Compound  Space group  System  Theory  Computed smallest direct gap [eV]  expt.
Mg4ZnO5  R-3m  -  PW91  3.548  -
rhombohedral BaTiO3  -  -  HSE03  4.282  BaTiO3 (tetragonal, P4mm): smallest direct gap 3.05 eV (single crystal, 298 K, from k^2 extrapolation, optical absorption edge)
Rb2TeO3  C2/m  +2% biaxial strain in the (010) plane, other dimensions held  HSE06@PBE  4.999  -
GeO2  No. 181  fixed TiO2 cell  DFT (PBEsol)  1.496  unstrained GeO2 (rutile, P42/mnm): band gap 4.6 eV (single crystal, spectroscopic ellipsometry)
LaAs  No. 194  initial structure: wurtzite  LAK  0.864  -
CsRbHfF6  No. 156  -  HSE06@PBE  9.628  -
SnGe2Si3N8  No. 6  -  HSE06@PBE  4.122  -
Cu2In2S3Se  C2  -  r2SCANh+D4  0.937  CuInS1.5Se0.5 (alloy, I-42d): band gap 1.3 eV (film, spray pyrolysis)
WMo3S5Se3  Pm  +6.75% shear strain between [010] and [001]  PBE+D3(BJ)  1.190  -
HfTiS4  P-3m1  +2% biaxial strain in the (0001) plane, other dimensions held  GW (G0W0 from PBE)  1.310  -
CdMg3SeTe3  No. 25  -  r2SCAN meta-GGA  2.266  -
zinc-blende AlP  -  uniaxial strain ε = -1.6% along [110]  DFT-LDA  3.012  unstrained AlP (F-43m): smallest direct gap 3.62 eV (experimental value from Madelung's handbook)